DFT results

| formula | symmetry | measured | method | volume [Å³ per atom] |
|---|---|---|---|---|
| trigonal SnSi₂ | P3m1 | - | DFT (r2SCAN) | 25 |
| K2NaLuF6 | I4/m | - | r2SCAN+SOC | 16 |
| monoclinic Mg₂Pd₃Sb | C2/m | - | DFT (r2SCAN) | 17 |
| AuZn | Pmma | AuZn (Pm-3m): volume = 16.23 Å³/atom (diffraction) | CHGNet 0.3.0 (machine-learned potential) | 16 |